Rb2AuCuTe2, (100) film, about 8 Å thick (on the ordered crystal's own axes), with Cs for the outermost Rb by DFT-PBEsol → conduction band minimum below the vacuum level 1.88 eV
MoRh$_5$Ga$_4$(101) surface [P4/mmm], 11.3 Å slab by DFT-HSE06 (remark: doubtful: it includes the strain energy of another functional's geometry) → specific surface energy 2.17 J/m²
BiSeBr [P3m1], sheet, 4 layers by DFT (LDA) → calculated min. direct gap 0.705 eV [measured: BiSeBr (Pnma): smallest direct gap 1.54 eV (film, room-temperature photoluminescence peak)]
Tl$_2$CrF$_6$(10$\bar{1}$1) surface [P$\bar{3}$m1], 10.4 Å slab by r2SCAN+rVV10 → ionisation energy 7.13 eV
AgCd2InS4 [Cm], Bi substituting for S (next to 1 Ag, 1 Cd and 2 In), 1 in 16 by DFT-r2SCAN → ΔE$_{sub}$ 2.25 eV
Mg2NiO4 [Imma], Pt substituting for Ni, 1 in 4 by r2SCAN-L (remark: doubtful: it includes the strain energy of another functional's geometry) → ΔE$_{sub}$ 0.50 eV
Ga$_4$Al$_2$N$_3$AsP$_2$ [R3] by DFT-r2SCAN → mean density of states in a window of roughly ±0.4 eV centred on E$_F$ 0.067 states/eV per atom
InGa$_3$Al$_2$P$_6$(100) surface [C2], 5.9 Å slab by DFT-HSE06 → conduction band minimum below the vacuum level 4.83 eV
V$_8$Mo(100) surface [I4/mmm], 13.4 Å slab by DFT (LDA) → calculated bandgap 0.00 eV
Al$_5$P$_3$AsSb(11$\bar{2}$0) surface [R3m], 6.0 Å slab by DFT-r2SCAN → ionisation energy 5.33 eV
Ta$_5$Mo$_4$Pt(101) surface [P4/mmm], 12.6 Å slab by optB88-vdW (remark: doubtful: it includes the strain energy of another functional's geometry) → specific surface energy 3.15 J/m²
orthorhombic Cu$_2$MnGeSe$_4$, neutral fluorine in an interstitial position, supercell size: 32 atoms, reference: pure elements by DFT-r2SCAN → E$_{form}$ -2.29 eV